First-principles data

With HSE, we obtain for rhombohedral ordered Ge0.75Si0.25 in R3m, no. 160 a calculated energy band gap of 1.02 eV.
Calculations on HfSnS2Se2 in P3m1 with HSE06@PBE yield a calculated energy band gap of 0.90 eV.
With LDA (VWN), we obtain for trigonal GaAlNAs in P3m1, no. 156 (lattice fixed to that of GaAlNP) a calculated energy band gap of 0.00 eV.
Experimentally, MgF2 (P42/mnm) has a band gap of 12.4 eV (reflectance). With GGA-PBE, we obtain for fluorite-type MgF2 in Fm-3m a calculated energy band gap of 6.17 eV.
Calculations on monoclinic ordered GeS0.5Se1.5 in C2, no. 5 (uniaxial strain ε = +1.6% along [001]) with HSE06@PBE yield a calculated energy band gap of 2.66 eV.
With r2SCAN+rVV10, we obtain for trigonal Sc2Ge2Se5 in P-3m1, no. 164 a calculated energy band gap of 0.96 eV.
With LAK, we obtain for MgSO4 in Cmcm a calculated energy band gap of 6.55 eV.
In the lab, AlF3 (R-3c) shows a band gap of 11.0 eV (approximate value). Calculations on cubic AlF3 (aluminum fluoride) in Pm-3m, no. 221 (initial space group: Pm-3m) with HSE06@PBE yield a calculated energy band gap of 9.78 eV.
With GW (G0W0@PBE), we obtain for trigonal Na2CoGaO4 in P-3m1, no. 164 a calculated energy band gap of 1.88 eV.
Calculations on tetragonal BiVO4 (bismuth vanadate) in P-4m2, no. 115 (at p = 10 GPa) with WC (remark: doubtful: it relaxed to a cell whose proportions differ from the given one's by over 8%) yield a calculated energy band gap of 0.00 eV.
Calculations on monoclinic Hg11Ga4P4Cl16 in C2/m, no. 12 (uniaxial strain ε = +1% along [001]) with GGA-PBEsol yield a calculated energy band gap of 2.27 eV.
With PBE+SOC, we obtain for orthorhombic ScTaAl2As2 in F222, no. 22 a calculated energy band gap of 0.00 eV.